TlAuO2 (R-3m); PBEsol; bulk modulus 104 GPa
TaRuP (Pnma); r2SCAN; density 12.42 g/cm³; energy above competing phases -55 meV/atom; cohesive energy 6.70 eV/atom; states at Fermi level 0.20 per eV per atom
YAlN2 (Pmc21), (110) slab; DD-RSH-CAM, as a correction to r²SCAN; ionisation energy by DD-RSH-CAM 4.01 eV; electron affinity by DD-RSH-CAM 0.93 eV
PrNiSi2 (Cmcm), (100) slab, spin polarisation off; r2SCAN; work function 3.90 eV
Sb2Se2S (Pnma); r²SCAN+rVV10; calculated least direct gap 1.35 eV; vs expt.: Sb2Se2S (alloy, Pnma): band gap 1.25 eV (nanostructure, optical absorption)
MgCd2Se3 (Cmc21); G0W0 with spin-orbit coupling; calculated band gap 2.56 eV
Eu2Br5 (P21/m); r²SCAN+rVV10 (remark: the magnetic order is undecided); magnetic moment 1.86 μB per atom
Te2Se (P63mc); rev-vdW-DF2; volume 30.0 Å³ per atom